First-principles data

| Compound | Symmetry | Case | Theory | Remark | Result | experiment |
|---|---|---|---|---|---|---|
| SrMgSF2 | P4mm | - | PBEsol | without LO-TO splitting | highest zone-center phonon 398 cm-1 | - |
| rhombohedral TaLaSr₂Se₆ | R3̄, #148 | at the lattice parameters of Ba₂LaTaSe₆ | PBEsol | without LO-TO splitting | highest zone-center phonon 233 cm-1 | - |
| cubic Au₃Cr | Pm3̄m, #221 | - | PET-OMat-S (machine-learned potential) | not the ground state | bulk modulus 118 GPa | - |
| TaNb2Au6Ga3 | Cmmm | - | HSE03 | - | volume 17.1 Å³/atom | - |
| tetragonal Bi₂Sn₂ZrTi | P4mm, #99 | - | r²SCAN+D3(BJ)-ATM | - | formation energy -0.30 eV/atom | - |
| rhombohedral La₅C | R3̄m, #166 | - | HSE06+D3(BJ) | - | volume 30.3 Å³/atom | - |
| β-ZrSi | Cmcm | +2% biaxial strain in the (010) plane | r²SCAN | - | volume 18.2 Å³/atom | unstrained ZrSi (Cmcm): volume = 17.49 Å³/atom (diffraction) |
| hexagonal BeCsAs | P6₃/mmc, #194 | - | PET-MAD-S 1.6 (machine-learned potential) | - | shear modulus (Hill average) 30.17 GPa; Young's modulus (Hill average) 71.67 GPa; energy relative to the C2/m structure 94.57 meV/atom; Poisson's ratio (Hill average) 0.188; longitudinal speed of sound in a polycrystal 4.138 km/s; transverse speed of sound in a polycrystal 2.566 km/s | - |